Benchmark for monoclinic N2O4

Volume. Calculations give 13.34 Å³/atom with rev-vdW-DF2, 13.1 Å³/atom with optB86b-vdW, 13.24 Å³/atom with HSE06+D3, 13.46 Å³/atom with the learned potential PET-MAD, at its own relaxed structure and not DFT's, 11.97 Å³/atom with PBEsol+D3, 12.75 Å³/atom with rVV10, 12.85 Å³/atom with PET-MAD-S 1.6+D3(BJ) (machine-learned potential) and 12.7 Å³/atom with r²SCAN+D4. Experiment gives 13.54 Å³/atom (228 K, diffraction).